[HSE06] monoclinic LaNbS₄ (P2/c, monoclinic) (remark: without LO-TO splitting): highest optical phonon frequency at Γ = 430 1/cm
[HSE06] tetragonal Mn₃Co₄Si (I4/mmm, tetragonal) (remark: doubtful): E_form = -0.19 eV atom⁻¹
[MACE-MPA-0+D3(BJ) (machine-learned potential)] R-niobium pentoxide: average volume per atom = 14.5 Å³ per atom [experiment: volume 14.64 Å³/atom (diffraction)]
[PBEsol] orthorhombic La₂AuSi (Amm2, orthorhombic): frequency of the lowest Γ-point optical mode (negative values denote imaginary frequencies) = 77.23 1/cm, electron-phonon coupling constant λ = 0.856, electron mean free path (EMFP) at room temperature = 1.989 nm
[HSE06] hexagonal Sn₂CSi (P6̄m2, hexagonal): average volume per atom = 21.3 Å³ per atom
[r2SCAN] tetragonal Sc₂Si (I4/mcm, tetragonal): average volume per atom = 20.4 Å³ per atom
[r2SCAN] monoclinic MgFe₂O₃ (C2/m, monoclinic), under an applied pressure of 3 GPa (remark: not the ground state): maximum phonon frequency at Γ (simulation cell) = 546.1 1/cm, largest local magnetic moment (spin contribution) = 3.485 Bohr magnetons
[r2SCAN] Ca2CuSi (Amm2), on the lattice of Ca2IrSi: electron-phonon coupling constant λ = 0.413, electron mean free path (EMFP) at room temperature = 4.976 nm
[optB88-vdW] trigonal silica (P3̄m1, trigonal) (remark: without LO-TO splitting): highest optical phonon frequency at Γ = 828 1/cm [experiment: SiO2 (P42/mnm): highest zone-centre phonon 966.2 cm⁻¹ (Raman)]
[HSE12s] monoclinic CuAg₂C₃N₃S₃ (Cm, monoclinic), ε_biax = +2.4% in the (001) plane: computed E_gap = 3.38 eV
[HISS] MnNi5 (Cmmm), on the lattice of TaNi5: computed E_gap = 0.00 eV
[revPBE0] tetragonal Ba₂OTe (P4/nmm, tetragonal): computed min. direct gap = 3.402 eV [experiment: band gap 2.93 eV (single crystal, optical absorption edge)]
[rVV10] cinnabar (HgS) (P3221) (remark: without LO-TO splitting): highest optical phonon frequency at Γ = 309 1/cm [experiment: highest zone-centre phonon 347.6 cm⁻¹ (cinnabar, powder, Raman spectroscopy)]
[PBEsol] BaGa2O4 (I41/a): elastic modulus C33 = 269.3 GPa, elastic modulus C44 = 18.50 GPa, ν_VRH = 0.396, aggregate compressional wave velocity VP = 4.878 km s⁻¹, transverse sound velocity vt of the polycrystalline aggregate = 2.023 km s⁻¹, Debye temperature derived from elastic moduli = 283.9 K
[r2SCAN] hexagonal iridium diboride (P6₃/mmc, hexagonal): average volume per atom = 9.5 Å³ per atom
[PBEsol] ScAl2N3 (P3m1), at 4 GPa: frequency of the lowest Γ-point optical mode (negative values denote imaginary frequencies) = 112.5 1/cm, average lattice thermal conductivity at room temperature = 90.10 W/mK, κph(300 K) perpendicular to the c axis = 112.5 W/mK, κph ∥ c at room temperature = 45.34 W/mK, mean phonon thermal conductivity κph at room temperature, excluding phonon-isotope scattering = 90.18 W/mK